crystal & space group & case & experiment & method & result \\
\hline
Zr$_5$In$_3$ & Cmmm & Mg-for-In substitution (Mg$_\text{In}$) (next to 4 In and 8 Zr), 8.33% Mg-doped & - & r2SCAN meta-GGA & lattice parameter a 8.954 angstrom; b-axis lattice constant 8.884 angstrom; lattice constant c 4.473 angstrom; mean distance between the dopant and its 12 nearest neighbours 3.180 angstrom; lattice volume change on a per-atom basis -0.122 % \\
Ba$_2$AuSi & R3m & - & - & r2SCAN meta-GGA & lattice parameter a 4.531 angstrom; lattice constant c 26.72 angstrom \\
CrRh2Se4 & P-1 & - & - & r2SCAN meta-GGA & lattice parameter a 3.670 angstrom; b-axis lattice constant 6.508 angstrom; lattice constant c 6.697 angstrom \\
CrCo$_3$ & P4/mmm & - & - & r2SCAN meta-GGA & lattice parameter a 2.453 angstrom; lattice constant c 7.262 angstrom \\
Al$_2$Ge$_2$O$_7$ & P2$_1$/c & - & - & r2SCAN meta-GGA & lattice parameter a 4.978 angstrom; b-axis lattice constant 9.612 angstrom; lattice constant c 5.399 angstrom; crystallographic density D$_x$ 4.132 g/cc; mean nearest-neighbour distance 1.743 angstrom; angle β between the conventional lattice vectors a and c 104.5 degrees \\
RhNiCuZn & F-43m & Mn substituting for Cu, 1 in 8 & - & r2SCAN meta-GGA & lattice parameter a 5.818 angstrom; mean distance between the dopant and its 8 nearest neighbours 2.533 angstrom; lattice volume change on a per-atom basis 0.760 % \\
TiIrPt$_2$ & P4/mmm & Au-for-Pt substitution (Au$_\text{Pt}$), on 1 of 16 sublattice sites & - & r2SCAN meta-GGA & lattice parameter a 3.865 angstrom; lattice constant c 3.964 angstrom; mean distance between the dopant and its 12 nearest neighbours 2.781 angstrom; lattice volume change on a per-atom basis 0.475 % \\
ThNAt & P4/nmm & - & - & r2SCAN+D3(BJ) & lattice parameter a 4.135 angstrom; lattice constant c 9.667 angstrom \\
Fe5Co3Pt8 & Pm & Ga substituting for Fe (site 3 of 5), 1 in 10 & - & r2SCAN meta-GGA & lattice parameter a 5.456 angstrom; b-axis lattice constant 3.696 angstrom; lattice constant c 11.27 angstrom; mean distance between the dopant and its 12 nearest neighbours 2.717 angstrom; lattice volume change on a per-atom basis 0.447 % \\
B2 TiRu & - & Cd-for-Ru substitution (Cd$_\text{Ru}$), on 1 of 16 sublattice sites & - & r2SCAN meta-GGA & lattice parameter a 3.081 angstrom; mean distance between the dopant and its 8 nearest neighbours 2.733 angstrom; lattice volume change on a per-atom basis 1.408 % \\
Fr$_2$LaAgBr$_6$ & Fm$\bar{3}$m & S-for-Br substitution (S$_\text{Br}$), on 1 of 18 sublattice sites & - & r2SCAN meta-GGA & lattice parameter a 11.47 angstrom; mean distance between the dopant and its 2 nearest neighbours 2.547 angstrom; lattice volume change on a per-atom basis -2.113 % \\
Ba$_2$PdO$_3$ & Immm & - & a = 3.836, b = 4.08, c = 13.335 Å (diffraction, on the paper's own axes) & r2SCAN meta-GGA & lattice parameter a 3.844 angstrom; b-axis lattice constant 4.104 angstrom; lattice constant c 13.31 angstrom; crystallographic density D$_x$ 6.784 g/cc; mean nearest-neighbour distance 2.258 angstrom; separation of the closest pair of atoms 2.052 angstrom \\